Computed values

ordered Ta₀.₇₅Nb₀.₂₅CoGe [P-43m], +1% uniaxial strain along [110]; HSE; density 10.68 g/cm³; mean distance to the nearest neighbour 2.439 Å; shortest distance from Ta to its first shell of neighbours 2.440 Å; longest distance from Ta to its first shell of neighbours 2.457 Å; mean transverse strain -0.256 %
AgCu [P6₃/mmc]; vdW-DF3-opt2; density of states within about 0.2 eV of the Fermi level 0.274 states/eV per atom; mean Fermi velocity 8.033 10⁵ m/s
MgWO4 [Cmcm]; r²SCAN (remark: doubtful); electron effective mass 4.74 m_e
Ca₂AuO₂Cl [R-3m]; revTPSS (remark: doubtful: it includes the strain energy of another functional's geometry); formation energy -2.12 eV/atom
Sc₂ZrIn [P4/mmm]; GGA-PBEsol; elastic Debye temperature 333.9 K
LuHfN [P-6m2]; r²SCAN; density of states within about 0.2 eV of the Fermi level 0.347 states/eV per atom
LaCu₂Ga₂ [I4/mmm]; PET-OMat-S (machine-learned potential); bulk modulus 81 GPa
MgHgSnPbP₄ [I-4]; GGA-PBEsol; volume 25.6 Å³/atom
CsAgAlF₆ [C2]; r²SCAN; calculated band gap 0.00 eV
ordered Zn₀.₅Hg₀.₅Se₀.₂₅Te₀.₇₅ [P3m1], -2.4% biaxial strain in the (10-10) plane; r²SCAN; volume 29.8 Å³/atom
PtSnTe₃S [P3m1], +1% uniaxial strain along [11-20]; HSE06+D3(BJ); volume 24.1 Å³/atom
Ba₂CaRuO₆ [I4/m]; GGA-PBEsol (remark: not the ground state); lattice constant a 5.845 Å; lattice constant c 8.310 Å; density 5.986 g/cm³; mean distance to the nearest neighbour 2.121 Å
Al2In2N2PAs [Pmm2]; HISS; volume 17.4 Å³/atom
TiZrS3Se [Cm]; vdW-DF-cx+SOC (remark: doubtful: the gap is so narrow that the bands may be crossed or inverted); calculated smallest direct gap 0.228 eV
ordered Zr₀.₅Ti₁.₅Mo₃Cr [R3m]; AM05; calculated band gap 0.00 eV
CaInAlSe₄ [I-4]; GGA-PBEsol (remark: without LO-TO splitting); highest zone-center phonon 380 cm-1
Ni₃Zn₃Ga [R-3m]; HISS (remark: without LO-TO splitting); highest zone-center phonon 284 cm-1
MnRhPtSn [F-43m]; PET-OMat-S (machine-learned potential); formation energy -0.37 eV/atom
MgZn2S2Se [I-4m2]; mBJ; calculated smallest direct gap 3.530 eV
PbSi₅ [Imm2]; PET-OMAD-S (machine-learned potential); volume 22.6 Å³/atom
Ta₂VB₄ [Immm]; GGA-PBEsol; volume 9.7 Å³/atom
Ga₃BNP₃ [Cm]; r2SCAN+SOC; volume 15.8 Å³/atom
ZnV2O6 [C2], -0.75% biaxial strain in the (100) plane; HSE; calculated band gap 4.11 eV [experiment: unstrained ZnV2O6 (C2/m): band gap 2.09 eV (powder, diffuse reflectance)]
ordered Mg₀.₅Hg₀.₅SnP₂ [I-4], +1.6% uniaxial strain along [001]; HSE; volume 25.2 Å³/atom